Computed values

1. Ga$_{4}$NP$_{2}$As [P3m1], (11$\bar{2}$0) face, 9.3 Å film: r²SCAN (remark: doubtful: the cells may differ in a second way, such as a distortion that only some of them made, so their differences needn't come from the stated change) ionization energy 5.21 eV
2. HNiOF [R3m], Vac$_{O}^{0}$ center, 28-atom cell: r²SCAN average outward displacement of the defect's nearest neighbors -1.118 angstrom, maximum change in position of a host atom 1.118 angstrom
3. Ag$_{2}$BiSbO$_{2}$S$_{2}$ [Imma]: OFR2 (remark: doubtful: it includes the strain energy of another functional's geometry) formation energy referenced to the P4/nmm phases of AgBiOS and AgSbOS -12.78 meV/atom
4. Li$_{4}$Ti$_{5}$O$_{12}$ (lithium titanium oxide) [C2/c], Ga$_{Ti}$ center (site 1 of 3), 1 in 10: DD-r2SCANH (remark: doubtful) calculated largest energy gap near the Fermi level 3.428 eV; vs experimental value: Li4Ti5O12 (alloy, Fd-3m): band gap = 3.14 eV (film, 295 K, spectroscopic ellipsometry)